Simulation summary

Task: estimate the DD-r2SCANH with spin-orbit coupling result for K3TaS4 [Pnma].
Answer: calculated bandgap energy 4.9 eV

Q: What does HSE06 give for Li3ScBi2 [I-42d]?
A: The calculated bandgap energy is 1.5 eV.

Task: estimate the PBE+U result for Li5CoCl8 [Immm].
Answer: magnetic moment per atom 0.1 μB/atom

Task: estimate the r2SCAN+U result for PbCo(TeO3)2 [P21].
Answer: calculated bandgap energy 3.0 eV

Task: estimate the r2SCAN result for LiAgO2 [Imm2].
Answer: density 4.94 g/cc and cohesive energy (E_coh) 3.36 eV atom⁻¹

Q: What does r2SCAN give for Tb3NiAl5 [P-62m]?
A: The E_f is -0.6 eV atom⁻¹.

Task: estimate the HSEsol result for CsTlIn2Te4 [I422].
Answer: magnetic moment per atom 0.0 μB/atom

Q: What does r2SCAN+U give for Fe2OF3 [Amm2]?
A: The magnetic moment per atom is 0.2 μB/atom.

Task: estimate the HSE06 result for MgIn2Se4 [P21/m].
Answer: calculated E_g^dir 1.84 eV

In experiments on MgCl2 (P-3m1), the volume is 22.68 Å³/atom (diffraction).
Task: estimate the r2SCAN result for MgCl2 [Pa-3].
Answer: atomic volume 20 Å3/atom

Q: What does PBE give for Be2ScAlO5 [Cc]?
A: The magnetic moment per atom is 0.0 μB/atom.

Q: What does r2SCAN give for WCl4 [Fdd2]?
A: The max. atomic moment is 1.00 μ_B, the magnetisation μ_0M is 0.00 T and the FM stabilisation energy against the most favourable competing order is -46 meV per magnetic atom.

Q: What does r2SCAN0 give for RbTl2AlF6 [Fm-3m]?
A: The calculated E_g^dir is 6.93 eV, the density is 6.13 g/cc and the energy above the lowest-energy combination of other phases is 26 meV per atom.

Q: What does r2SCAN give for YPtSi [P-6m2]?
A: The atomic volume is 20 Å3/atom.

Q: What does r2SCAN+rVV10 give for K2SnBi2 [Ibam]?
A: The density is 4.94 g/cc, the energy above the lowest-energy combination of other phases is 41 meV per atom and the cohesive energy (E_coh) is 2.44 eV atom⁻¹.

Q: What does r2SCAN+rVV10 give for Mn(CN2)2 [P-3m1]?
A: The calculated E_g^dir is 0.38 eV.